compound & space group & system & expt. & theory & V/N [Å³ per atom] \\
\hline
InAlO3 & R3m & [0001] axis strained uniaxially by -0.8% & - & GGA-PBE & 11.2 \\
Pt3NiAl4 & R3 & -1.5% uniaxial strain along [11-20] & - & PET-OMat-S (machine-learned potential) & 14.2 \\
Ga4Sb3P & P-43m & - & - & GGA-PBEsol & 26.3 \\
Sr2ZrRuO6 & P4/mmm & - & - & SevenNet-0 (machine-learned potential) & 13.7 \\
Mg2ZrO4 & Fd-3m & - & - & GGA-PBE & 11.8 \\
B2NSb & Amm2 & - & - & rVV10 & 17.6 \\
GaAl2B3N6 & Cm & [100] axis strained uniaxially by +3% & - & SevenNet-0+D3(BJ) (machine-learned potential) & 8.3 \\
CdSnGe2O7 & C2 & [100] axis strained uniaxially by +1% & - & r²SCAN & 13.0 \\
GaAlO3 & R-3 & [11-20] axis strained uniaxially by -2% & - & MACE-MPA-0 (machine-learned potential) & 9.3 \\
WSnS3Se & P3m1 & - & - & PBE+D3(BJ) & 20.2 \\
HgZn4Se4Te & Imm2 & under biaxial strain of +1.2% in the (001) plane & - & PET-OMAD-S (machine-learned potential) & 24.9 \\
NbWO4 & I-4m2 & under biaxial strain of +1.6% in the (001) plane & - & r²SCAN & 11.6 \\
ZnSiN2 & R-3m & - & - & PBE+D3(BJ) & 8.6 \\
Cd4SeTe3 & R-3m & - & - & PET-MAD-S 1.6 (machine-learned potential) & 26.9 \\
10H-zinc sulfide & P63mc & [0001] axis strained uniaxially by +1.5% & unstrained ZnS (10-layer polytype, P63mc): volume = 19.76 Å³/atom (diffraction) & GGA-PBE & 20.3 \\
Sr3HfTi2O9 & P4/mmm & - & - & r²SCAN & 12.7 \\